With DFT (r2SCAN), we obtain for orthorhombic MgZnSe2 (Pmc21, orthorhombic) a calculated widest gap near the Fermi level of 2.505 eV and a calculated gap between filled and empty levels of 2.505 eV.

Calculations on a neutral In vacancy (site 1 of 6) in In6P2AsSb3 (Pmm2) (24-atom cell, from the pure elements) with DFT (r2SCAN) yield a formation energy of 4.36 eV.

Calculations on RaGa2Br6 (R3) with r2SCAN+D3(BJ)+SOC yield a mean electron effective mass of 1.28 m_e.

With DFT (r2SCAN), we obtain for Li substituting for Cu (site 1 of 2) in Sr2Cu3O5 (Cmmm) (1 in 12) a substitution energy of -1.95 eV.

With AFQMC, we obtain for monoclinic AsPN2F4 (Cm, monoclinic) a cohesive energy of 3.923 eV/atom.

Calculations on a neutral P antisite on the N site (P_N) (site 1 of 3) in rhombohedral B5N3P2 (R3m, rhombohedral) (40-atom simulation cell) with GW (G₀W₀@HSE06) yield a calculated widest gap near the Fermi level of 1.085 eV and a calculated gap between filled and empty levels of 1.085 eV.

Calculations on Pb replacing Hg (Pb_Hg) in β-mercury sulfide (site fraction 1/16) with HISS yield a calculated widest gap near the Fermi level of 1.073 eV and a calculated gap between filled and empty levels of 1.073 eV. Measurements on HgS (F-43m) find an optical gap of 0.54 eV (film, absorption edge from transmission and reflection).

With hybrid DFT (HSE06), we obtain for Cd replacing Zn (Cd_Zn) in orthorhombic Mg5Ag2Zn (Pbam, orthorhombic) (site fraction 1/4) a density of states within about 0.4 eV of the Fermi level of 0.258 states/eV per atom.